NbRe3 in P42/mmc
functional: r2SCAN+SOC
cell volume per atom: 15.6 Å³/atom

orthorhombic Ag3LiO2 in Amm2
functional: DFT (LDA)
cell volume per atom: 13.0 Å³/atom
experiment: Ag3LiO2 (Ibam): volume 14.10 Å³/atom (diffraction)

rhombohedral AuIr3 in R-3m
functional: DFT-HSE06
cell volume per atom: 14.8 Å³/atom

tetragonal Pt2Sc3Mg in P4/mmm
functional: DFT-r2SCAN
cell volume per atom: 19.2 Å³/atom

tetragonal Mo5Hf in P4/mmm
functional: PET-MAD-S 1.6 (machine-learned potential)
cell volume per atom: 16.5 Å³/atom

Ti3Ga5 in Pmmm
functional: r2SCAN+SOC
cell volume per atom: 15.4 Å³/atom

Cs2K2Cu3Ag in Pmm2
functional: BEEF-vdW
cell volume per atom: 40.8 Å³/atom

monoclinic SnK4GeSe2Te2 in Pm
functional: PET-MAD-S 1.6 (machine-learned potential)
cell volume per atom: 37.8 Å³/atom